DFT results

Compound & Symmetry & Case & Method & Average volume per atom [Å^3/atom] & lab value \\
\hline
AlTaO4 & Cmmm & - & DFT (r2SCAN) & 10.3 & AlTaO4 (C2/m): volume = 11.73 Å³/atom (diffraction) \\
InCrO3 & Pna21 & - & DFT (PBE) & 10.9 & - \\
RhAuPb4 & I422 & +1% biaxial strain in the (001) plane & DFT (PBE) & 25.0 & - \\
Ba2CaHf3O9 & P4/mmm & - & MACE-MPA-0 (machine-learned potential) & 14.5 & - \\